First-principles data

According to DFT-r2SCAN, Tl3SbS3 [R3m] has a static dielectric constant ε0 of 21. At the DFT-PBEsol level, YGaAl2N4 [Pm] shows a static dielectric constant ε0 of 11. At the DFT-PBE level, dolomite-type SrB2SnO6 [R-3] (+3% biaxial strain in the (0001) plane) shows a static dielectric constant ε0 of 10. At the DFT-PBE level, ScGa2AlN4 [P-42m] shows a static dielectric constant ε0 of 11. At the PBEsol+U level, ordered ZnSe0.5Te0.5 [P3m1] (remark: doubtful) shows a static dielectric constant ε0 of 10. In experiments on unstrained Si3N4 (P63/m), the static permittivity is 7.9 (ceramic, hot-pressed, at 10 GHz). According to DFT-PBEsol, beta-Si3N4 [P63/m] (-2.4% biaxial strain in the (10-10) plane) has a static dielectric constant ε0 of 8. Measurements on GaP (zincblende, F-43m) at ambient pressure find a static permittivity of 11.1 (300 K). At the DFT-PBE level, GaP [P63mc] (at 10 GPa) shows a static dielectric constant ε0 of 11. At the r2SCAN+D4 level, MgGaAlSe4 [I-4] shows a static dielectric constant ε0 of 8. At the PBE+D3(BJ) level, FeOCl-type ZrNI (remark: doubtful) shows a static dielectric constant ε0 of 17. In experiments on GeO2 (P42/mnm) at ambient pressure, the static permittivity is 14.5 (single crystal, in the basal plane, infrared reflectance). According to DFT-PBEsol, rutile GeO2 [P42/mnm] (at 9 GPa) has a static dielectric constant ε0 of 13. At the DFT-PBE level, GaAl2N3 [P3m1] shows a static dielectric constant ε0 of 9. When SiO2 (phase not stated) is measured, the static permittivity is 4 (298 K). According to DFT-PBEsol, coesite (SiO2) [C2/c] has a static dielectric constant ε0 of 5. According to DFT-PBEsol, fluorite-type BaBr2 [Fm-3m] has a static dielectric constant ε0 of 8. According to PBE+D3(BJ), CdCl2 [P-3m1] has a static dielectric constant ε0 of 7. According to DFT-r2SCAN, PbSi5N8 [R-3m] has a static dielectric constant ε0 of 16. According to DFT-PBEsol, KZnLaH6 [P3m1] (shear strain of +1.5% between the [0001] and [1-100] directions) has a static dielectric constant ε0 of 25. At the DFT-PBE level, Be3CdS2Te2 [R3m] shows a static dielectric constant ε0 of 10. According to DFT-PBEsol, MgCdZn2S4 [P3m1] (+3% strain along [0001], no Poisson relaxation) has a static dielectric constant ε0 of 9. At the DFT-r2SCAN level, cubic K2SiF6 [Fm-3m] (+3% uniaxial strain along [111], other dimensions held) shows a static dielectric constant ε0 of 5. Experiment gives LiBr (Fm-3m) a static permittivity of 13.25 (tabulated). At the DFT-PBEsol level, rock-salt LiBr [Fm-3m] shows a static dielectric constant ε0 of 12. In the lab, Si2N2O (Cmc21) shows a static permittivity of 6.1 (ceramic, sintered with lithium oxide additive). According to DFT-PBEsol, Si2N2O [Cmc21] (-4.5% biaxial strain parallel to (001)) has a static dielectric constant ε0 of 6. Experiment gives AlN (P63mc) a static permittivity of 8.7 (ceramic, 298 K, at 1 kHz). According to DFT-PBE, AlN [Fm-3m] has a static dielectric constant ε0 of 20. Experimentally, V2O5 (Pmmn) at ambient pressure has a static permittivity of 13.8. According to PBE+D3(BJ), alpha-V2O5 [Pmmn] (at 0.5 GPa) has a static dielectric constant ε0 of 19. In experiments on unstrained ZnTe (zincblende, F-43m), the static permittivity is 10.1 (single crystal, clamped). According to DFT-PBE, ZnTe [F-43m] (+3.6% biaxial strain in the (001) plane, other dimensions held) (remark: doubtful) has a static dielectric constant ε0 of 14. In the lab, Sc2O3 (Ia-3) shows a static permittivity of 14. According to DFT-PBE, A-type Sc2O3 has a static dielectric constant ε0 of 31. According to DFT-PBEsol, Cs2GeF6 [Fm-3m] has a static dielectric constant ε0 of 6. According to DFT-PBEsol, Sr2InPO6 [Fm-3m] has a static dielectric constant ε0 of 18. According to DFT-PBEsol, ordered Ge0.25Si0.75C [P3m1] ((0001) in-plane biaxial strain of +1.5%, no out-of-plane cell relaxation) has a static dielectric constant ε0 of 11. According to DFT-PBEsol, LiCuS [F-43m] (at 8 GPa) has a static dielectric constant ε0 of 10. At the DFT-PBEsol level, trigonal Li2ZrF6 (-1% biaxial strain parallel to (0001)) shows a static dielectric constant ε0 of 10. When TiO2 (tetragonal) is measured, the static permittivity is 100 (at 1 MHz). According to DFT-PBEsol, TiO2 [Fd-3m] has a static dielectric constant ε0 of 7. According to DFT-PBE, ordered Ga0.5Al0.5N [Cm] has a static dielectric constant ε0 of 10.